First-principles data

Crystal  Space group  expt.  Functional  Remark  Calculated band-gap energy [eV]
AlN  -  band gap = 6.2 eV (2H, 300 K)  hybrid DFT (HSE06)  -  5.62
double perovskite La2MgZrO6  -  -  DD-r2SCANH with spin-orbit coupling  -  6.88
Na2Sb4O11  R-3c, No. 167  -  hybrid DFT (HSE06)  -  2.94
Sc3Ge  P4_2/n, No. 86  -  DFT (r2SCAN)  -  0.00
chalcopyrite CuAlSe2  I-42d, No. 122  band gap = 2.71 eV (chalcopyrite)  hybrid DFT (HSE06)  -  2.28
Al2BiAs  P-4m2, No. 115  -  r2SCAN+rVV10  -  0.55
LaPt2B2C  I4/mmm, No. 139  band gap = 0 eV (LuNi2B2C type, a metal, no gap)  r2SCAN+rVV10  -  0.00
γ-In2Se3  P6_1, No. 169  band gap = 1.81 eV (γ)  hybrid DFT (HSE06)  -  1.95
Li10BaMg2  Fmmm, No. 69  -  DFT (r2SCAN)  -  0.00
CuScS2  P3m1  band gap = 2.05 eV (powder, diffuse reflection spectroscopy)  DD-r2SCANH with spin-orbit coupling  -  1.77
fergusonite NdNbO4  -  -  hybrid DFT (HSE06)  4f levels left out  5.29
Cu2Ga2Te3Se  C2  -  DD-RSH-CAM with spin-orbit coupling  -  1.49
GeSiTe3  P2_1/c, No. 14  -  hybrid DFT (HSE06)  -  0.89
BaCuCl3  Cmcm, No. 63  -  r2SCAN+rVV10  -  2.60
Ta7(P2O7)8  P-1, No. 2  -  hybrid DFT (HSE06)  -  0.13
Cs3Ag3P2  R-3m, No. 166  -  r2SCAN+rVV10  -  1.72